HSE06 predicts that a neutral missing In atom (site 2 of 3) in AlGa4In3As8 in Amm2 (relative to the pure elements, supercell of 32 atoms) (remark: doubtful: it includes the strain energy of another functional's geometry) has a formation enthalpy of 4.07 eV.

TM gives a neutral O vacancy (next to 2 Ca and 4 Mg) in Ca3MgO4 in P4/mmm (32-atom cell, from the pure elements) (remark: doubtful: it includes the strain energy of another functional's geometry) a formation enthalpy of 6.01 eV.

r²SCAN+D3(BJ) gives the (110) surface of RbPS3 in Immm (10.7 Å film) a calculated smallest direct gap of 2.236 eV.

HSE06 gives a neutral Cu-on-Sr antisite in CuSr2B2O6 in P21/c (44-atom simulation cell) a calculated energy gap between occupied and unoccupied states of 2.151 eV, a total spin moment ms of the cell of 5 Bohr magnetons and a largest local magnetic moment (spin contribution) of 0.747 Bohr magnetons.

PBEsol+DMFT predicts that the (110) face of GaCo2Fe in Fm-3m (4.0 Å thick layer) has a largest long-lived d-shell local moment in the paramagnetic state of 2.511 Bohr magnetons and a largest instantaneous d-electron local moment of 2.736 Bohr magnetons.

r²SCAN+D3(BJ)-ATM predicts that the (001) face of MgSi2O5 in Cmcm (4.8 Å thick layer) has a surface energy per unit area of 1.15 J/m².

r2SCAN predicts that the (11-20) face of MnTlSbI6 in P312 (3.8 Å thick layer) has a magnetization M of 0.56 μB/atom.

PBEsol gives Ir substituting for Rh in LiRhGa2 in Fm-3m (1 in 8) a near-Fermi-level density of states (DOS, window half-width ≈ 0.4 eV) of 0.385 states/eV per atom.

PBEsol gives Gd replacing Y in Ir3NbY2 in P63/mmc (1/12 substitution) a ΔE_sub of 0.10 eV.

optB88-vdW predicts that the (110) face of MoNb2Ti in Fm-3m (4.5 Å thick layer) (remark: doubtful: it includes the strain energy of another functional's geometry) has a surface energy per unit area of 2.24 J/m².

r²SCAN+SOC gives the (010) face of Zn6HfSc5 in Cmmm (7.0 Å thick layer) a work function of 3.94 eV.

HSE03 gives a neutral Ni-on-B antisite in AlNi3YB in P6/mmm (36-atom simulation cell) a near-Fermi-level density of states (DOS, window half-width ≈ 0.4 eV) of 0.425 states/eV per atom.

optB86b-vdW gives Ga3CuBa2Ge4 in P-4m2 a near-Fermi-level density of states (DOS, window half-width ≈ 0.4 eV) of 0.330 states/eV per atom.

When GaS (hexagonal, P63/mmc) is measured, the formation enthalpy is -209.2 kJ/mol (298 K). MACE-MPA-0 (machine-learned potential) gives GaS in I4/mcm a ΔEf of -0.48 eV/atom.

HSE06 predicts that the (110) face of Fr5Br2I3 in C2/m (10.1 Å thick layer) has a calculated band-gap energy of 4.23 eV.

BLYP+D3(BJ) predicts that Bi4S3O3 in Cc has a conduction-band effective mass of 0.93 m₀.

r2SCAN predicts that Sn replacing As (site 1 of 6) in Ga3In5As8 in Pmm2 (1/16 substitution) (remark: doubtful) has a ΔE_sub of 1.61 eV.

r2SCAN predicts that the (110) face of AgZrHf in P4/mmm (9.0 Å thick layer) has a work function of 3.79 eV.

BEEF-vdW predicts that Bi substituting for Sn in PtCuZn3Sn2 in P63/mmc (1 in 12) (remark: doubtful: it includes the strain energy of another functional's geometry) has a ΔE_sub of 0.47 eV.

M08-HX predicts that Cl replacing Se in Al2TeSe4 in I4/m (1/16 substitution) has a calculated maximum gap around the Fermi energy of 3.765 eV, a calculated energy gap between occupied and unoccupied states of 3.765 eV, a total spin moment ms of the cell of 1 Bohr magnetons and a largest local magnetic moment (spin contribution) of 0.605 Bohr magnetons.

HSE06 gives the (11-20) surface of Cd2Zn2S3Se in R3m (8.0 Å film) a surface energy per unit area of 0.36 J/m².

r2SCAN predicts that LaIrAl2 in R3m has a unit cell dimension a of 4.364 Å and a c of 16.01 Å.

Experimentally, MgBi2O6 (P42/mnm) has an optical gap of 1.8 eV (at an unstated temperature, on a degenerate n-type polycrystal). M06-SX gives MgBi2O6 in P42/mnm a calculated maximum gap around the Fermi energy of 1.594 eV and a calculated energy gap between occupied and unoccupied states of 1.594 eV.

LDA predicts that Pt at a substitutional site in 2H-germanium (1/36 substitution) (remark: doubtful: it includes the strain energy of another functional's geometry) has a ΔE_sub of 0.29 eV.